Simulation summary

Q: What does HSE06 give for Ba4Zn2AsP3 (space group Cm)?
A: The theoretical Eg is 1.25 eV.

Q: What does optB86b-vdW give for tetragonal LaCoIn₅ intermetallic (space group P4/mmm, #123)?
A: The density of electronic states g(E) within roughly 0.2 eV on either side of the Fermi level is 0.429 states/eV per atom.

Task: estimate the HSE06 result for monoclinic GaInS₂Se (space group Cm, #8) (+2.25% biaxial strain in the (001) plane).
Answer: maximum first-shell bond length around sulfur 2.524 Å and strain perpendicular to the (001) plane -1.679 %

Q: What does r2SCAN+rVV10 give for tetragonal TiCu₂Sn intermetallic (space group P4/mmm, #123) (on the lattice of TiCu2Ge)?
A: The density of electronic states g(E) within roughly 0.2 eV on either side of the Fermi level is 0.596 states/eV per atom and the mean carrier speed at the Fermi energy is 3.637 10⁵ m/s.

Task: estimate the BEEF-vdW result for trigonal AsBrTe (space group P3m1, #156).
Answer: theoretical Eg 1.09 eV

Q: What does r2SCAN give for cubic Pd₂AlSn₃ intermetallic (space group Pn3̄m, #224) (remark: doubtful)?
A: The density of electronic states g(E) within roughly 0.4 eV on either side of the Fermi level is 0.366 states/eV per atom and the mixing enthalpy with respect to Fm3̄m PdAl₂ and Fm3̄m PdSn₂ is 32.38 meV per atom.

Q: What does PBEsol give for tetragonal Ti₄Zn intermetallic (space group I4/mmm, #139) (+1.2% biaxial strain in the (100) plane) (remark: without LO-TO splitting)?
A: The ω_max(Γ) is 253 cm⁻¹.

Q: What does PET-MAD-S 1.6 (machine-learned potential) give for monoclinic MgAg₂Al₂ intermetallic (space group C2/m, #12) (+3.6% biaxial strain in the (001) plane, other dimensions held) (remark: without LO-TO splitting)?
A: The ω_max(Γ) is 288 cm⁻¹.

Task: estimate the r2SCAN result for rhombohedral ScInGa₂N₄ (scandium indium gallium nitride) (space group R3̄m, #166) (+2.4% biaxial strain in the (0001) plane, other dimensions held).
Answer: theoretical Eg 1.66 eV

Task: estimate the PBEsol result for BeZnSe2 (space group Pna21) (at 1.5 GPa) (remark: without LO-TO splitting).
Answer: ω_max(Γ) 532 cm⁻¹

Task: estimate the WC result for orthorhombic LiAgSe (lithium silver selenide) (space group Cmme, #67) (remark: doubtful: it includes the strain energy of another functional's geometry).
Answer: formation energy per atom -0.60 eV atom⁻¹

Q: What does rVV10 give for rhombohedral BiSbSeTe₂ (space group R3̄m, #166)?
A: The lowest ω_opt(Γ) (< 0 if imaginary) is 17.36 cm⁻¹.

Task: estimate the HSE06 result for MgSn2P2 (space group Cmc21).
Answer: volume 24.9 A^3/atom

Q: What does PBEsol give for SrPtP (space group P-6m2)?
A: The density of electronic states g(E) within roughly 0.2 eV on either side of the Fermi level is 0.422 states/eV per atom and the mean carrier speed at the Fermi energy is 6.627 10⁵ m/s.

Task: estimate the HSE06 result for rock-salt magnesium selenide.
Answer: theoretical Eg 2.65 eV
In the lab, MgSe (zinc blende, F-43m) shows a band gap of 4.05 eV (300 K).

Task: estimate the PBEsol+DMFT result for cubic CrMn₂Pd intermetallic (space group Fm3̄m, #225).
Answer: theoretical Eg 0.00 eV

Task: estimate the TASK result for tetragonal Li₂YAlO₄ (lithium yttrium aluminum oxide) (space group I4̄2m, #121) (on the lattice of Li2LaAlO4).
Answer: theoretical lowest direct band-gap energy E_dir 6.557 eV

Task: estimate the PET-OMat-S (machine-learned potential) result for HfIrGe2 (space group P4/nmm).
Answer: C44 62.49 GPa, polycrystalline Poisson's ratio ν (Hill average) 0.285, longitudinal wave velocity of the polycrystalline aggregate 4.189 km/s, transverse wave speed cT in a polycrystalline solid 2.299 km/s and elastic-constant Debye temperature TD 295.2 K

Task: estimate the PBEsol result for rhombohedral Al₄BP₅ (space group R3m, #160) (remark: without LO-TO splitting).
Answer: ω_max(Γ) 704 cm⁻¹

Task: estimate the r2SCAN result for cubic CoGaSn intermetallic (space group F4̄3m, #216).
Answer: λe-ph 0.505 and mean free path of electrons at 300 K 6.145 nm

Q: What does PET-OMat-S (machine-learned potential) give for PtNi4 (space group I4/m)?
A: The volume is 11.8 A^3/atom.

Q: What does PBEsol give for RuRh3Al4 (space group P4/mmm)?
A: The volume is 13.1 A^3/atom.

Task: estimate the PBEsol+DMFT result for orthorhombic WVTe₄ (tungsten vanadium telluride) (space group Amm2, #38).
Answer: maximum dynamically screened moment of a d shell in the paramagnetic state 0.784 μB, highest instantaneous on-site magnetic moment of the d electrons 2.011 μB and mass enhancement m*/m 1.752

Q: What does LDA give for trigonal Al₃As₂Sb (space group P3m1, #156)?
A: The reciprocal of the direction-averaged inverse hole effective mass is 0.265 m0.

Task: estimate the r2SCAN+D3(BJ) result for trigonal potassium lutetium sulfide (KLuS₂) (space group P3̄m1, #164).
Answer: theoretical Eg 2.77 eV
In experiments on KLuS2 (R-3m), the optical gap is 4.03 eV (at room temperature, by photoluminescence excitation, on Eu-doped single-crystalline platelets).

Q: What does PBEsol give for zinc-blende CdSe (space group F-43m)?
A: The volume is 28.2 A^3/atom.
Experiment gives CdSe (P63mc) a volume of 28.05 Å³/atom (diffraction).

Q: What does PBEsol give for trigonal Al₃GaN₂P₂ (space group P3m1, #156)?
A: The lowest ω_opt(Γ) (< 0 if imaginary) is 73.24 cm⁻¹.

Task: estimate the PET-OMAD-S (machine-learned potential) result for cubic ZrTaNb₂ intermetallic (space group Fm3̄m, #225).
Answer: volume 18.4 A^3/atom

Task: estimate the vdW-DF3-opt2 result for orthorhombic CdZn₂S₃ (cadmium zinc sulfide) (space group Imm2, #44).
Answer: volume 21.3 A^3/atom

Task: estimate the HSE06+D3(BJ) result for trigonal AsISe (space group P3m1, #156) (remark: doubtful: it includes the strain energy of another functional's geometry).
Answer: formation energy per atom -0.27 eV atom⁻¹

Task: estimate the r2SCAN result for rhombohedral TaNbW₂C₃ (tantalum niobium tungsten carbide) (space group R3m, #160).
Answer: phonon-limited basal-plane resistivity at 300 K 45.44 micro-ohm cm, 300 K lattice-scattering resistivity along c 74.67 micro-ohm cm, λe-ph 0.944 and mean free path of electrons at 300 K 2.389 nm

Q: What does RS-DDH give for monoclinic Br₄NbOTl (space group C2, #5) (at 2 GPa)?
A: The theoretical lowest direct band-gap energy E_dir is 2.166 eV.